Calculated properties

At the MVS level, Rh2CoGe in I4/mmm (on the lattice of Rh2CoSn) shows a magnetic moment of 0.72 μB/atom.

According to RS-DDH, CrGaF<sub>6</sub> in R-3 has a magnetic moment of 0.38 μB/atom.

At the DFT (r2SCAN) level, U2Cu4Sb5 in I4/mmm shows a magnetic moment of 0.43 μB/atom.

At the DFT (r2SCAN) level, MnRu4Pb3 in I4/mmm (+1.6% biaxial strain in the (001) plane, other dimensions held) shows a magnetic moment of 0.00 μB/atom.

According to AM05, LiOsP<sub>2</sub>O<sub>6</sub> in R3m (remark: doubtful: the smearing may have much effect on the result) has a magnetic moment of 0.28 μB/atom.

According to optB88-vdW, fct CoPt ([001] axis strained uniaxially by -0.5%) has a magnetic moment of 1.09 μB/atom. As measured, unstrained CoPt (P4/mmm) has a net moment of 1.2 μB/atom.

According to DFT-PBEsol, Fe<sub>4</sub>CoSn<sub>2</sub> in R-3m (pressure: 3 GPa) has a magnetic moment of 1.35 μB/atom.

At the DFT-PBEsol level, NaCl-type PuAs shows a magnetic moment of 2.48 μB/atom. Measurements on it find a saturation moment per atom of 0.175 μB.

According to r2SCAN+rVV10, Co<sub>4</sub>AgNi in P-6m2 has a magnetic moment of 1.31 μB/atom.

At the SOGGA11 level, TiNiCo2 in P4/mmm shows a magnetic moment of 0.32 μB/atom.

At the DFT (r2SCAN) level, Mn<sub>2</sub>RuSn in F-43m (↑↑ spin arrangement) shows a magnetic moment of 2.00 μB/atom.

At the DFT (LDA) level, Y2PdMn3Ga4 in P-4m2 shows a magnetic moment of 0.92 μB/atom.

At the DFT (r2SCAN) level, Fe<sub>2</sub>Co in I4/mmm shows a magnetic moment of 2.48 μB/atom.

According to DFT-PBEsol, CoAg in R-3m (at 2 GPa) has a magnetic moment of 0.84 μB/atom.

According to AM05, Li14Mn2O9 in P-3 has a magnetic moment of 0.40 μB/atom.

At the DFT-PBEsol level, PuIn<sub>2</sub> in Cmmm (biaxially strained by +0.75% in the (100) plane) (remark: not the ground state) shows a magnetic moment of 0.00 μB/atom.